Simulation summary

InGaS2 (P-6m2)
functional: PBE+D3(BJ)
lattice parameter a: 3.733 Å
unit-cell parameter c: 15.83 Å
crystal density: 4.324 g/cm^3
average nearest-neighbour interatomic distance: 2.445 Å

Hf3NbSe8, isolated sheet
functional: GGA-PBE
vacuum work function: 5.23 eV

Cd5SSe4 (I-4m2)
functional: WC
formation energy from the elements: -0.58 eV per atom

NbZrTi2Si4 (Pmmm)
functional: DFT-LDA
DOS near EF (about ±0.2 eV): 0.548 states/eV per atom

SnSSe (Cc)
functional: PBE+D3(BJ)
volume: 28.2 A^3/atom

RuRhPtNi (Pmmm)
functional: vdW-DF-cx
DOS near EF (about ±0.2 eV): 1.717 states/eV per atom
average band velocity magnitude at EF: 2.838 10⁵ m/s
spin polarisation of the electronic states near the Fermi level: -6.11 %
maximum local spin moment: 0.224 Bohr magnetons

LaScO3 (R-3c), P = 2 GPa
functional: GGA-PBE
calculated smallest direct gap: 4.119 eV
experimental value: LaScO3 (Pnma) at ambient pressure: band gap 6.0 eV (onset of optical conductivity)

TiTa2C3 (Cmcm)
functional: GGA-PBEsol
crystal density: 11.59 g/cm^3
average nearest-neighbour interatomic distance: 2.183 Å
lattice parameter a: 4.396 Å
b lattice parameter: 13.20 Å
unit-cell parameter c: 4.406 Å
mean distance d_avg of the 6 nearest atoms from the Ti site: 2.194 Å

InScAlN3 (P3m1)
functional: GGA-PBE
directional harmonic mean hole mass ⟨1/mh*⟩⁻¹: 0.588 m_e

ZrO2 (P42/nmc), ε_biax = +3% in the (001) plane
functional: MACE-MPA-0 (machine-learned potential)
volume: 12.3 A^3/atom
experimental value: unstrained ZrO2 (P42/nmc): volume 11.16 Å³/atom (diffraction)

IrCu (C2/m)
functional: GGA-PBEsol
formation energy from the elements: 0.49 eV per atom

Ba2SnS4 (Ama2)
functional: GGA-PBE
directional harmonic mean hole mass ⟨1/mh*⟩⁻¹: 0.762 m_e